Calculations on cubic Rb₂NaGdH₆ in Fm3̄m with r2SCAN+rVV10 yield a shear modulus of 15 GPa and a modulus of elasticity in tension of 36 GPa.

With r2SCAN+rVV10, we obtain for CuNiPtTe3 in C2/m a calculated energy band gap of 0.00 eV.

With r²SCAN, we obtain for Fe5Co3 in Im-3m an E_form of -0.18 eV per atom.

Calculations on tetragonal SrAg₂Ge in I4/mcm with a learned potential, on a structure that the potential relaxed and DFT didn't yield a MLIP-relaxed volume (no DFT relaxation) of 26.72 Å3/atom, an E_f (MLIP energy and geometry, not DFT-relaxed) of -0.071 eV per atom and a MLIP energy above competing phases (MLIP-relaxed structure, no DFT relaxation) of 280 meV atom⁻¹.

Calculations on Li2Cu2Mg2PH4Cl9 in P1 with r²SCAN yield a volume per atom of 20.1 Å3/atom.

Experiment gives SrSe (Fm-3m) a volume of 30.23 Å³/atom (diffraction). Calculations on NaCl-type SrSe with r2SCAN+rVV10 yield a volume per atom of 30.5 Å3/atom.

With HSE, we obtain for tetragonal Tl₂VO₄(AsO₄) in I4̄ a calculated Eg^dir of 3.02 eV.

Calculations on hexagonal Ge₃N₄ in P6̄ with HSE yield a calculated energy band gap of 2.95 eV.